{"compound": "brannerite-type MgV2O6", "space_group": "C2/m", "experiment": "volume 11.28 Å³/atom (diffraction)", "method": "vdW-DF2", "remark": "it relaxed far from the starting structure", "mean atomic volume [Å^3/atom]": 13.6}
{"compound": "Fe2CoGa", "space_group": "F-43m", "method": "rev-vdW-DF2", "spin magnetic moment of Fe [Bohr magnetons]": 2.56, "spin magnetic moment of Co [Bohr magnetons]": 1.07}
{"compound": "CaMgSi", "space_group": "Pnma", "experiment": "a = 7.475, b = 4.427, c = 8.315 Å (296 K, diffraction, on the paper's own axes)", "method": "r2SCAN+rVV10", "lattice constant a [Å]": 7.452, "unit-cell edge length b [Å]": 4.419, "c-axis length [Å]": 8.247}
{"compound": "Bi2ZnB2O7", "space_group": "Pba2", "method": "HSE06, corrected for spin-orbit coupling", "ΔHf [eV per atom]": -1.74}
{"compound": "rocksalt EuSe", "experiment": "bulk modulus 48 GPa (cubic)", "method": "AM05", "bulk modulus B [GPa]": 49}
{"compound": "CdI2-type VCl2", "method": "r2SCAN+D3", "remark": "in its own antiferromagnetic order", "total magnetic moment per atom [μ_B/atom]": 0.00}
{"compound": "wulfenite (PbMoO4)", "space_group": "I41/a", "experiment": "formation enthalpy -1051.9 kJ/mol, or -1.817 eV/atom (wulfenite, 298.15 K)", "method": "hybrid DFT (HSE06)", "ΔHf [eV per atom]": -1.78}
{"compound": "spodumene (LiAlSi2O6)", "experiment": "a = 9.466, b = 8.394, c = 5.22 Å (295 K, synchrotron powder XRD, on the paper's own axes)", "method": "MS2", "lattice constant a [Å]": 9.493, "unit-cell edge length b [Å]": 8.364, "c-axis length [Å]": 5.213, "∠(a, c) [°]": 110.42}